Simulation summary

1. NiCuSn$_2$ (P6$_3$/mmc), pair: Cu Ni: PET-OMATPES scaled to r²SCAN, in a cluster expansion on structures that the potential relaxed and DFT didn't critical temperature for disordering from a machine-learned interatomic potential's cluster expansion, scaled to density functional theory 2506 K, fractional antisite occupancy at 1000 K from a cluster expansion fitted to a machine-learning interatomic potential and scaled to DFT 2.6 %, DFT-scaled ordering energy (ML potential cluster expansion) 73 meV/atom
2. TlIn2Br3 (Cmcm): hybrid DFT (HSE06) calculated E$_g$ 1.81 eV
3. LiScF$_4$ (I4/mcm): DFT (r2SCAN) E$_f$ -3.87 eV per atom
4. YAgSe$_2$ (P$\bar{3}$m1): DFT (r2SCAN) electronic dielectric constant 8.64
5. ZrBr4 (I-42m): r²SCAN+rVV10 atomic volume 36.4 A^3/atom
6. Li$_2$YP$_2$ (I4/mmm): DFT (r2SCAN) atomic volume 16.4 A^3/atom
7. CsAgZrTe$_3$ (Cmcm): DFT (r2SCAN) crystal density 5.77 g cm⁻³, energy relative to the most stable decomposition products 33 meV/atom, energy of cohesion 3.62 eV per atom
8. BiMgO(BO$_3$) (Pnma): r²SCAN+rVV10 crystal density 6.50 g cm⁻³, energy relative to the most stable decomposition products 33 meV/atom, energy of cohesion 5.46 eV per atom
9. MgCu$_3$Al$_4$Sn (I$\bar{4}$m2): DFT (r2SCAN) crystal density 4.78 g cm⁻³, energy relative to the most stable decomposition products 64 meV/atom, energy of cohesion 3.60 eV per atom, density of states at the Fermi level 0.28 per eV per atom
10. Nb$_6$Cu$_4$Ga$_3$ (P2$_1$2$_1$2$_1$): DFT (PBEsol) magnetic moment per atom 0.00 Bohr magnetons per atom
11. Ca$_2$H$_3$Br (P$\bar{3}$m1): r²SCAN+rVV10 CBM effective mass 0.69 m0
12. RbGeI$_3$ (R$\bar{3}$c), temperature: 300: PET-OMAD, anharmonic (SCPH), at 300 K (on a structure that the potential relaxed and DFT didn't) MLIP-based SCPH volume V at T = 300 K 40.46 A^3/atom [experiment: RbGeI3 (Pm-3m): volume 43.07 Å³/atom (diffraction)]